{"compound": "InCu2Ag", "space_group": "P-6m2, No. 187", "method": "r²SCAN+D3(BJ)-ATM", "formation energy [eV per atom]": 0.2}
{"compound": "zinc monoselenide", "space_group": "F-43m, No. 216", "system": "lattice parameters set to ZnS values", "experiment": "unstrained ZnSe (phase not stated): electron mass 0.17 m_e (300 K, zincblende and wurtzite not distinguished)", "method": "r2SCAN meta-GGA", "electron effective mass [electron masses]": 0.15}
{"compound": "molybdenum", "space_group": "Im-3m, No. 229", "experiment": "resistivity 5.2 μΩ cm (bcc, 273 K)", "method": "GGA-PBEsol", "phonon-limited resistivity at 300 K [μΩ cm]": 5}
{"compound": "bcc calcium metal", "method": "GGA-PBEsol", "density of states within about 0.2 eV of the Fermi level [states/eV per atom]": 1.533, "mean Fermi velocity [10⁵ m/s]": 3.023, "Drude plasma energy (mean over directions) [eV]": 3.230, "resistivity times mean free path, ρλ (mean over directions) [10⁻¹⁶ Ω m²]": 15.21, "energy relative to the fcc structure [meV/atom]": 15.65}
{"compound": "fcc iridium", "experiment": "shear modulus 209 GPa (fcc), Young's modulus 530 GPa (fcc, approximate), C11 580 GPa (single crystal, 300 K), C12 242 GPa (single crystal, 300 K)", "method": "GGA-PBEsol", "density of states within about 0.2 eV of the Fermi level [states/eV per atom]": 0.909, "mean Fermi velocity [10⁵ m/s]": 7.924, "shear modulus (Hill average) [GPa]": 245.8, "Young's modulus (Hill average) [GPa]": 608.4, "elastic constant C11 [GPa]": 648.2, "elastic constant C12 [GPa]": 255.9}
{"compound": "L12 AgPt3", "space_group": "Pm-3m", "method": "PET-OMAD-S (machine-learned potential)", "longitudinal speed of sound in a polycrystal [km/s]": 4.025, "transverse speed of sound in a polycrystal [km/s]": 1.854, "elastic Debye temperature [K]": 250.8}
{"compound": "zinc-blende aluminum monophosphide", "space_group": "F-43m, No. 216", "system": "under 3 GPa", "experiment": "AlP (F-43m) at ambient pressure: Debye temperature 687 K (300 K)", "method": "GGA-PBEsol", "Poisson's ratio (Hill average)": 0.299, "longitudinal speed of sound in a polycrystal [km/s]": 8.105, "transverse speed of sound in a polycrystal [km/s]": 4.336, "elastic Debye temperature [K]": 533.0}
{"compound": "Ti3W", "space_group": "P4/mmm, No. 123", "method": "GGA-PBEsol", "theoretical band gap [eV]": 0.0}
{"compound": "Ag", "space_group": "Fm-3m", "system": "-0.75% biaxial strain in the (001) plane", "method": "GGA-PBEsol", "resistivity times mean free path, ρλ (in the basal plane) [10⁻¹⁶ Ω m²]": 8.384, "resistivity times mean free path, ρλ (along c) [10⁻¹⁶ Ω m²]": 8.327, "energy relative to the unstrained cell [meV/atom]": 0.037, "mean in-plane stress, positive in tension [GPa]": -0.561}
{"compound": "AlB2-type yttrium diboride", "space_group": "P6/mmm, No. 191", "system": "under 8 GPa", "method": "r2SCAN meta-GGA", "density of states within about 0.2 eV of the Fermi level [states/eV per atom]": 0.281, "mean Fermi velocity [10⁵ m/s]": 6.574}
{"compound": "ScCuS2", "space_group": "P3m1", "method": "BLYP", "formation energy [eV per atom]": -1.5}
{"compound": "α-titanium", "system": "under 6 GPa", "method": "r2SCAN meta-GGA", "resistivity times mean free path, ρλ (in the basal plane) [10⁻¹⁶ Ω m²]": 12.69, "resistivity times mean free path, ρλ (along c) [10⁻¹⁶ Ω m²]": 10.03}
{"compound": "PtRuTiSi2", "space_group": "I-4m2, No. 119", "method": "GGA-PBEsol", "formation energy [eV per atom]": -0.7}
{"compound": "HfTa3C4", "space_group": "Pm-3m, No. 221", "method": "GGA-PBEsol", "formation energy [eV per atom]": -0.8}
{"compound": "ZnGeN2", "space_group": "R-3m", "experiment": "ZnGeN2 (Pna21): volume 11.40 Å³/atom (diffraction)", "method": "GGA-PBEsol", "volume [Å³ per atom]": 9}
{"compound": "NaCl-type barium monosulfide", "system": "(001) plane strained biaxially by +2.4%, remaining dimensions unchanged", "experiment": "unstrained BaS (Fm-3m): highest zone-centre phonon 150 cm⁻¹ (infrared reflection TO mode)", "method": "PBE+D3(BJ)", "remark": "without LO-TO splitting", "highest zone-center phonon [cm⁻¹]": 157}
{"compound": "Al", "space_group": "Fm-3m", "system": "at 5 GPa", "experiment": "Al (Fm-3m) at ambient pressure: Poisson's ratio 0.346 (300 K), longitudinal speed of sound 6.32 km/s (at 5 MHz), transverse speed of sound 3143 m/s, or 3.143 km/s (direct shear wave propagation), Debye temperature 385 K (calorimetric); Al (fcc, Fm-3m) at ambient pressure: C44 28 GPa (single crystal, 300 K, literature measurements)", "method": "GGA-PBE", "elastic constant C44 [GPa]": 47.89, "Poisson's ratio (Hill average)": 0.315, "longitudinal speed of sound in a polycrystal [km/s]": 7.394, "transverse speed of sound in a polycrystal [km/s]": 3.841, "elastic Debye temperature [K]": 512.5}
{"compound": "InScN2", "space_group": "P-4m2, No. 115", "method": "GGA-PBEsol", "remark": "without LO-TO splitting", "highest zone-center phonon [cm⁻¹]": 589}
{"compound": "Lu2VAsO8", "space_group": "I-4m2", "method": "PET-OMAD-S (machine-learned potential)", "bulk modulus [GPa]": 109}
{"compound": "AlB2-type tantalum diboride", "experiment": "shear modulus 228 GPa (powder), Young's modulus 550 GPa", "method": "GGA-PBEsol", "density of states within about 0.2 eV of the Fermi level [states/eV per atom]": 0.322, "mean Fermi velocity [10⁵ m/s]": 8.935, "shear modulus (Hill average) [GPa]": 212.9, "Young's modulus (Hill average) [GPa]": 522.4, "elastic constant C11 [GPa]": 624.5, "elastic constant C12 [GPa]": 148.3}
{"compound": "wurtzite ZnO", "space_group": "P63mc", "system": "at 6 GPa", "experiment": "ZnO (P63mc) at ambient pressure: thermal conductivity 0.6 W/(cm K), thermal conductivity 54 W/(m K) (single crystal, along c, 300 K); ZnO (wurtzite, P63mc) at ambient pressure: thermal conductivity 60 W/(m K) (in the basal plane)", "method": "GGA-PBEsol", "lowest optical phonon at the zone centre (negative if imaginary) [cm⁻¹]": 85.33, "mean lattice thermal conductivity at 300 K [W/(m K)]": 43.74, "lattice thermal conductivity across the c axis at 300 K [W/(m K)]": 40.23, "lattice thermal conductivity along the c axis at 300 K [W/(m K)]": 50.76, "mean lattice thermal conductivity at 300 K with a single isotope of each element [W/(m K)]": 49.25}
{"compound": "wurtzite BeTe", "space_group": "P63mc", "method": "GGA-PBEsol", "hole mass (harmonic mean over directions) [m_e]": 0.347}
{"compound": "cubic cadmium difluoride", "method": "GGA-PBEsol", "remark": "doubtful", "hole mass (harmonic mean over directions) [m_e]": 2.740}
{"compound": "NaCsF2", "space_group": "P4/mmm, No. 123", "method": "GGA-PBEsol", "shear modulus (Hill average) [GPa]": 13.93, "Young's modulus (Hill average) [GPa]": 36.21, "highest zone-centre vibration of the computed cell [cm⁻¹]": 253.1, "Poisson's ratio (Hill average)": 0.300, "longitudinal speed of sound in a polycrystal [km/s]": 3.620, "transverse speed of sound in a polycrystal [km/s]": 1.934}